Computed values

Sr₂SnS₄ (Ama2) (under biaxial strain of +1.2% in the (010) plane) was studied in HSE06@PBE, where its calculated bandgap energy equals 3.47 eV. Experimentally, Cs2Ag2TiS4 (P42/mcm) has a band gap of 2.44 eV (optical absorption). Cs₂Ag₂TiS₄ (P4₂/mcm) was studied in HSE06, where its calculated bandgap energy equals 2.35 eV. Within PET-OMat-S (machine-learned potential), CdHfBi₂ (R3̄m) is found to have a second-order elastic constant C11 of 62.15 GPa, a second-order elastic constant C12 of 53.65 GPa, a second-order elastic constant C13 of 12.18 GPa, a second-order elastic constant C33 of 35.97 GPa and a second-order elastic constant C44 of 1.20 GPa. Within HSE06, Ga₈P₃NAs₄ (R3m) (under biaxial strain of -0.75% in the (0001) plane) is found to have a calculated bandgap energy of 0.00 eV. ordered Cd₀.₂₅Zn₀.₇₅S₀.₂₅Se₀.₇₅ (R3m) was studied in PBE, where its calculated lowest direct bandgap equals 1.031 eV. As measured, unstrained Al2O3 (R-3c) has a volume of 8.47 Å³/atom (diffraction). Al₂O₃ (R3m) ([112̄0] axis strained uniaxially by +0.75%) was studied in rigid-ion Morse (force field), where its V/N equals 8.8 Å3/atom. CoNiGeSi (Pm) was studied in PET-OMat-S (machine-learned potential), where its V/N equals 12.7 Å3/atom. Within PET-MAD-S 1.6 (machine-learned potential), PbSnP₂ (P6̄m2) is found to have a second-order elastic constant C11 of 54.37 GPa, a second-order elastic constant C12 of 74.13 GPa, a second-order elastic constant C13 of 17.20 GPa, a second-order elastic constant C33 of 118.8 GPa and a second-order elastic constant C44 of 29.68 GPa. Within PET-MAD-S 1.6 (machine-learned potential), NaZrAl4 (Pm) is found to have a G_VRH of 23.57 GPa and a VRH-averaged elastic modulus E of 63.32 GPa. Within PBE0, Hg2TeS (P-4m2) (on the lattice of Cd2TeS) is found to have a calculated lowest direct bandgap of 0.568 eV. In experiments on Zr3Au (Pm-3n), the volume is 20.64 Å³/atom (diffraction). A15 Zr₃Au was studied in PBEsol, where its V/N equals 20.2 Å3/atom. Within PBE, ZnSn2O5 (Cmcm) is found to have a CBM effective mass of 0.20 m_0. Within PBEsol, Cd₂MnSeTe₂ (Imm2) ((001) biaxial strain, ε_∥ = -3%, ε_⊥ = 0) is found to have an average nearest-neighbour interatomic distance of 2.616 angstrom, a min. Mn–1NN distance of 2.475 angstrom and a maximum distance from Mn to its first-shell neighbors of 2.644 angstrom. TaSi₂C₃ (P3m1) (under biaxial strain of -0.8% in the (0001) plane) was studied in PBEsol, where its electronic density of states near the Fermi level (within about 0.4 eV) equals 0.217 states/eV per atom, its E(ε) − E(0) equals 2.196 meV atom⁻¹ and its mean biaxial stress (tension positive) equals -3.725 GPa. PbAl₂TiO₆ (I4̄2m) was studied in PBEsol, where its ΔE_f equals -2.48 eV per atom. Within r²SCAN, ordered AlP₀.₈₇₅As₀.₁₂₅ (R3m) is found to have a CBM effective mass of 0.33 m_0.